Simulation summary

- ScRe6Ge6 (space group P6/mmm, #191): RPBE (remark: doubtful: it includes the strain energy of another functional's geometry) formation enthalpy 0.15 eV/atom
- MnAs2O6 (space group P-31m): GGA-PBEsol average volume per atom 10.6 Å³ per atom
- BaSrHf2O6 (space group P4/mmm, #123): GGA-PBEsol second-order elastic constant C33 360.4 GPa, second-order elastic constant C44 87.35 GPa, ν (Hill average) 0.247, polycrystalline longitudinal sound velocity 6.277 km/s, aggregate shear-wave velocity VS 3.641 km/s, Debye temperature derived from elastic moduli 498.6 K
- Hf2ZrTiN4 (space group Pmm2, #25): GGA-PBE formation enthalpy -1.73 eV/atom
- LiPdGa2 (space group P4/mmm), P4/mmm order with 67% unlike pairs: r²SCAN average volume per atom 14.3 Å³ per atom [expt.: LiPdGa2 (Fm-3m): volume 13.87 Å³/atom (diffraction)]
- CoZn2V2O8 (space group C2/c, #15): PBE+U highest spin magnetic moment among all atomic sites 2.700 μB
- TlSe-type KInS2, on the lattice of TlInS2: WC theoretical electronic band gap 2.16 eV
- Ti3GeO8 (space group Immm, #71): GGA-PBE mass density 4.551 g cm⁻³, ⟨dNN⟩ 1.938 Å, lattice parameter a 5.923 Å, length of lattice vector b 6.508 Å, c 6.517 Å, mean bond length between the Ti site and its 6 nearest neighbours 1.973 Å